GGA-PBEsol predicts that cubic ordered Zn0.25Cd0.75S [P-43m, cubic] has a max. Γ phonon freq. (computed cell) of 297.5 1/cm and a ZnS–CdS mixing energy (F-43m endmembers as reference) of 9.805 meV atom⁻¹.

HSE06+D3 predicts that triclinic HfS2BrCl [P1, triclinic] has a max. Γ phonon freq. (computed cell) of 572.3 1/cm and a HfS2Br2–HfS2Cl2 mixing energy (P-1 endmembers as reference) of 4.224 meV atom⁻¹.

GGA-PBEsol predicts that orthorhombic Cs3AuIBr [Imm2, orthorhombic] has a max. Γ phonon freq. (computed cell) of 84.63 1/cm and a Cs3AuI2–Cs3AuBr2 mixing energy (Immm endmembers as reference) of 3.764 meV atom⁻¹.

HSE predicts that ScAl3N4 [Amm2] has a max. Γ phonon freq. (computed cell) of 824.5 1/cm.

r²SCAN predicts that orthorhombic Cs2CaICl3 [Immm, orthorhombic] has a max. Γ phonon freq. (computed cell) of 255.8 1/cm.

MACE-MPA-0 (machine-learned potential) gives Y2O3 [R-3c] a max. Γ phonon freq. (computed cell) of 560.3 1/cm.

PET-OMat-S (machine-learned potential) predicts that Li3RhO4 [Cmmm] (+2% biaxial strain in the (010) plane, other dimensions held) has a max. Γ phonon freq. (computed cell) of 619.5 1/cm, an elastic strain energy of 4.443 meV atom⁻¹ and a ⟨σ∥⟩ (tension positive) of 3.803 GPa.

r2SCAN+D3(BJ) predicts that CdSe [P3221] (on the lattice of HgSe) has a max. Γ phonon freq. (computed cell) of 189.4 1/cm.

r²SCAN predicts that orthorhombic CaCoOS [Cmc2_1, orthorhombic] (+4.5% shear deformation between [010] and [100]) has a max. Γ phonon freq. (computed cell) of 645.9 1/cm, a maximum site-projected spin moment of 2.253 μB, an elastic strain energy of 4.121 meV atom⁻¹ and a τ_shear of 1.761 GPa. When unstrained CaCoOS (P63mc) is measured, the ordered moment is 2.72 μB (for Co, 8 K, neutron powder diffraction).

r²SCAN predicts that Hf3ZrIr4As4 [P-43m] has a max. Γ phonon freq. (computed cell) of 241.4 1/cm and a ZrIrAs–HfIrAs mixing energy (F-43m endmembers as reference) of -0.113 meV atom⁻¹.

r²SCAN predicts that tetragonal ordered K3Au2Br0.5Cl0.5 [I4/mmm, tetragonal] has a max. Γ phonon freq. (computed cell) of 152.4 1/cm.

r²SCAN predicts that orthorhombic manganese telluride [Cmc2_1, orthorhombic] (biaxially strained by -2.4% in the (100) plane) has a max. Γ phonon freq. (computed cell) of 196.6 1/cm, a maximum site-projected spin moment of 4.452 μB, an elastic strain energy of 6.156 meV atom⁻¹ and a ⟨σ∥⟩ (tension positive) of -1.265 GPa. In experiments on unstrained MnTe (NiAs type, P63/mmc), the ordered moment is 5 μB (for Mn).

vdW-DF-C09 predicts that trigonal potassium hexafluoroplumbate [P-3m1, trigonal] has a max. Γ phonon freq. (computed cell) of 504.5 1/cm.

rVV10 predicts that rhombohedral Ba2TeBr2 [R-3m, rhombohedral] has a max. Γ phonon freq. (computed cell) of 125.2 1/cm.

PET-OMAD-S (machine-learned potential) gives BaAu [P63/mmc] a max. Γ phonon freq. (computed cell) of 113.7 1/cm.

PET-OMat-S (machine-learned potential) gives tetragonal ordered HfGeSe0.5S0.5 [P4mm, tetragonal] a max. Γ phonon freq. (computed cell) of 263.1 1/cm and a HfGeSe–HfGeS mixing energy (P4/nmm endmembers as reference) of 11.91 meV atom⁻¹.

GGA-PBEsol gives LaPt3Al2 [P6/mmm] a max. Γ phonon freq. (computed cell) of 421.5 1/cm.

r2SCAN+D3(BJ) gives monoclinic HfVI6 [C2/m, monoclinic] (biaxially strained by +1.5% in the (0001) plane) a max. Γ phonon freq. (computed cell) of 210.7 1/cm, a maximum site-projected spin moment of 2.637 μB, an elastic strain energy of 1.194 meV atom⁻¹ and a ⟨σ∥⟩ (tension positive) of 0.317 GPa.

GGA-PBEsol gives In4As3P [Cm] a max. Γ phonon freq. (computed cell) of 298.7 1/cm and an InP–InAs mixing energy (P63mc endmembers as reference) of 4.593 meV atom⁻¹.

rVV10 gives SiGeS2 [Cm] a max. Γ phonon freq. (computed cell) of 516.9 1/cm and a SiS–GeS mixing energy (Cmc21 endmembers as reference) of 19.30 meV atom⁻¹.

HSE06+D3(BJ) predicts that triclinic AlSH [P1, triclinic] has a max. Γ phonon freq. (computed cell) of 4313 1/cm.

GGA-PBEsol gives tetragonal BeZnSe2 [P-4m2, tetragonal] a max. Γ phonon freq. (computed cell) of 516.1 1/cm and a ZnSe–BeSe mixing energy (F-43m endmembers as reference) of 25.16 meV atom⁻¹.

r²SCAN predicts that Ca2Si [Fm-3m] has a max. Γ phonon freq. (computed cell) of 247.5 1/cm.

GGA-PBEsol gives monoclinic CaN6 [P2_1/m, monoclinic] a max. Γ phonon freq. (computed cell) of 2241 1/cm.

r2SCAN+D3(BJ)-ATM gives monoclinic Ba3SiSe2S2O [Cm, monoclinic] a max. Γ phonon freq. (computed cell) of 884.2 1/cm and a Ba3SiS4O–Ba3SiSe4O mixing energy (R3m endmembers as reference) of -4.777 meV atom⁻¹.

GGA-PBEsol predicts that tetragonal NaLi2AgHfS4 [P-42m, tetragonal] has a max. Γ phonon freq. (computed cell) of 431.1 1/cm and a NaAg3HfS4–NaLi3HfS4 mixing energy (P-43m endmembers as reference) of -6.084 meV atom⁻¹.

HSE predicts that monoclinic Hg2MgZn3S4Se2 [Pm, monoclinic] has a max. Γ phonon freq. (computed cell) of 346.4 1/cm and a HgZn2S2Se–HgMg2S2Se mixing energy (R3m endmembers as reference) of 3.352 meV atom⁻¹.

MACE-MPA-0 (machine-learned potential) predicts that rhombohedral LiMgZn3Al [R3m, rhombohedral] has a max. Γ phonon freq. (computed cell) of 316.2 1/cm and a Mg2Zn3Al–Li2Zn3Al mixing energy (R-3m endmembers as reference) of -21.93 meV atom⁻¹.

r²SCAN predicts that Fe2AsPTe2 [P-1] has a max. Γ phonon freq. (computed cell) of 402.1 1/cm and a FePTe–FeAsTe mixing energy (P21/c endmembers as reference) of 6.735 meV atom⁻¹.

SevenNet-0 (machine-learned potential) predicts that tetragonal MgMnGe [P4/nmm, tetragonal] has a max. Γ phonon freq. (computed cell) of 219.0 1/cm.

r²SCAN predicts that cubic FrCsAgGaF6 [F-43m, cubic] has a max. Γ phonon freq. (computed cell) of 507.0 1/cm and a Fr2AgGaF6–Cs2AgGaF6 mixing energy (Fm-3m endmembers as reference) of 0.889 meV atom⁻¹.

GGA-PBEsol predicts that tetragonal magnesium chloride [I-42d, tetragonal] has a max. Γ phonon freq. (computed cell) of 373.4 1/cm.